First-principles data

Q: What does PET-OMat-S (machine-learned potential) give for In7PAs6 (R3) (+1.5% biaxial strain in the (11-20) plane)?
A: The E$_{strained}$ − E$_{unstrained}$ is 4.011 meV/atom and the avg. in-plane stress (+ = tension) is 1.439 GPa.

Task: estimate the HSE06@PBE result for ZnInGaO$_4$ (indium gallium zinc oxide) (#74).
Answer: calculated band gap 2.98 eV
In experiments on ZnInGaO4 (R-3m), the band gap is 3.5 eV (single crystal).

Q: What does GGA-PBEsol give for EuScAl$_8$ (#12)?
A: The total magnetic moment per atom is 0.69 μB per atom.

Q: What does r²SCAN give for In$_2$GaAs$_2$Sb (#164) (under biaxial strain of -0.8% in the (0001) plane)?
A: The mean atomic volume is 23.1 Å^3/atom.

Task: estimate the LDA result for TlAlSe$_2$ (#140) (at the lattice parameters of TlGaSe$_2$).
Answer: second-order elastic constant C$_{33}$ 104.1 GPa, second-order elastic constant C$_{44}$ 18.82 GPa, Poisson's ratio from the Hill-averaged bulk and shear moduli 0.285, polycrystalline P-wave velocity 3.129 km/s, transverse acoustic velocity v$_T$ in polycrystalline form 1.716 km/s and elastic-constant Debye temperature T$_D$ 197.1 K

Q: What does GGA-PBEsol give for rutile GeO2 (P42/mnm) (+2% uniaxial strain along [100])?
A: The static dielectric constant ε$_0$ is 14.4.
In experiments on unstrained GeO2 (P42/mnm), the static permittivity is 14.5 (single crystal, in the basal plane, infrared reflectance).

Q: What does GGA-PBEsol give for Sn$_2$Si$_2$CGe$_3$ (#160) (pressure: 1 GPa)?
A: The mean atomic volume is 21.5 Å^3/atom.

Task: estimate the PET-OMat-S (machine-learned potential) result for MnFe3Pd2Co2 (P4mm).
Answer: lowest zone-center optical phonon frequency (negative if imaginary) 77.40 cm^-1

Task: estimate the GGA-PBEsol result for SrFCl (#194) (at the lattice parameters of SrFBr).
Answer: average nearest-neighbour interatomic distance 2.688 angstrom and average Cl-site bond length (12 nearest neighbors) 3.277 angstrom

Q: What does GGA-PBEsol give for Pt2Ni2GeSi3 (Pm) (-0.8% biaxial strain in the (100) plane)?
A: The density of states within about 0.2 eV of the Fermi energy is 0.330 states/eV per atom and the avg. in-plane stress (+ = tension) is -2.230 GPa.

Task: estimate the PET-MAD-S 1.6 (machine-learned potential) result for Li$_2$RhIn (#216).
Answer: mean atomic volume 15.3 Å^3/atom

Task: estimate the r²SCAN result for CoSe (P63/mmc) (remark: doubtful).
Answer: average band velocity magnitude at E$_F$ 2.953 10⁵ m/s

Q: What does GGA-PBE give for CaSO$_4$ (calcium sulfate) (#216) (uniaxially strained by +1% along [001], zero transverse strain)?
A: The calculated band gap is 5.02 eV.

Q: What does GGA-PBEsol give for In$_2$Ga$_2$SbBi$_3$ (#6) (under biaxial strain of -2.4% in the (001) plane)?
A: The E$_{strained}$ − E$_{unstrained}$ is 2.134 meV/atom and the avg. in-plane stress (+ = tension) is -0.712 GPa.

Task: estimate the GGA-PBE result for Mn$_6$RuPtN$_2$ (#123) (under biaxial strain of -2% in the (110) plane) (remark: doubtful).
Answer: total magnetic moment per atom 1.19 μB per atom

Q: What does LDA give for MoF (Fm-3m) (at 10 GPa)?
A: The mean atomic volume is 11.5 Å^3/atom.